PET-OMat-S (machine-learned potential) gives tetragonal HfS₄Sr₂ in #139 (remark: without LO-TO splitting) a highest phonon wavenumber at q = 0 (without LO–TO splitting) of 375 cm⁻¹.
r2SCAN gives triclinic Ag₂Br₂Cl₄InLi in #1 a static εr of 8.6.
HSE06 gives cubic Hf₃MnO in #221 a volume per atom of 17.1 A^3/atom.
r2SCAN predicts that Be4CdS5 in I-4m2 has a Hill shear modulus of 48.75 GPa, a Hill Young's modulus EH of 123.7 GPa, an elastic stiffness constant C11 of 165.5 GPa, an elastic stiffness constant C12 of 30.38 GPa and an elastic stiffness constant C13 of 65.01 GPa.
When unstrained TeZn (F-43m) is measured, the density is 5.64 g/cm³ (300 K). When unstrained TeZn (sphalerite, F-43m) is measured, a = 6.102 Å (298 K). r2SCAN gives TeZn (+1.6% uniaxial strain parallel to [111]) a cell length a of 6.133 Å, a theoretical density of 5.559 g/cm3, a mean distance to the closest neighbouring atom of 2.651 Å, a shortest bond length from Te to its first coordination sphere of 2.651 Å, a longest Te bond length in the first coordination shell of 2.669 Å and an average lateral strain of -0.343 %.
In the lab, CdSe4Zn3 (alloy, F-43m) shows a band gap of 2.46 eV (film, 15 K, photoluminescence). HSE06 gives rhombohedral CdSe₄Zn₃ in #160 ((112̄0) biaxial strain, ε = -1.2%) a calculated smallest valence-to-conduction band gap at the same k-point of 1.880 eV, an energy relative to the unstrained structure of 2.378 meV atom⁻¹ and a mean in-plane stress (negative in compression) of -1.299 GPa.
MACE-MPA-0 (machine-learned potential) gives orthorhombic BGa₂In₂N₅ in #44 a formation energy of -0.14 eV per atom.
PBEsol predicts that rhombohedral SeSiY₂ in #166 (at the lattice parameters of Sc₂SiSe) has a basal-plane ρλ of 24.34 10⁻¹⁶ Ω m² and a ρ × λ parallel to the c axis of 48.60 10⁻¹⁶ Ω m².
rigid-ion Morse (force field) predicts that orthorhombic Mg₂O₇SrTi₂ in #44 (P = 8 GPa) (remark: doubtful) has a volume per atom of 10.7 A^3/atom.
HSE06 predicts that cubic AlFeNiTa in #216 has an elastic stiffness constant C44 of 136.9 GPa, a highest spin moment of any atom of 1.698 μ_B, a Poisson's ratio from the Hill-averaged bulk and shear moduli of 0.259, a longitudinal sound velocity vl (polycrystalline) of 5.810 km/s, a S-wave velocity of the polycrystalline material of 3.316 km/s and an elastic Debye temperature θD of 464.1 K.
r2SCAN predicts that Ga3NAs2 in Imm2 has a volume per atom of 18.3 A^3/atom.
PBEsol gives Rb3AuI2 in I4/mmm a volume per atom of 46.3 A^3/atom.